Calculated properties

[r2SCAN] F3OSb (space group P2_12_12_1): rms displacement of Sb along the a axis at 298 K = 0.077 angstrom, r.m.s. amplitude of vibration of antimony parallel to the b axis at 298 K = 0.082 angstrom, Sb c-axis RMS displacement at 298 K = 0.076 angstrom, rms displacement of O along the a axis at 298 K = 0.091 angstrom, r.m.s. amplitude of vibration of oxygen parallel to the b axis at 298 K = 0.113 angstrom, O c-axis RMS displacement at 298 K = 0.108 angstrom
[r2SCAN+rVV10 with HSE06 band edges] film of cubic InSb(100) on chalcopyrite AgInTe2(001), lattice match 2 (remark: not checked against measurements): valence-band offset (InSb minus AgInTe2) = 0.18 eV
[r2SCAN with HSE06 band edges] Al6C3N2 (space group R-3m), B-on-C substitution (B_C), under growth conditions most conducive to the defect, on the 3a site at (0, 0, 0) (remark: Its formation energy is below zero at every Fermi level, so either the crystal takes up this defect in bulk, or a competing phase that would limit it isn't listed): energy of formation for net charge 0 with the electron chemical potential at the VBM = -0.28 eV, energy of formation for net charge -1 with the electron chemical potential at the VBM = -0.12 eV
[G₀W₀@HSE06] rock-salt lutetium(III) nitride, based on the r2SCAN crystal structure: calculated smallest direct gap = 1.98 eV [observed: smallest direct gap 1.55 eV (optical absorption edge)]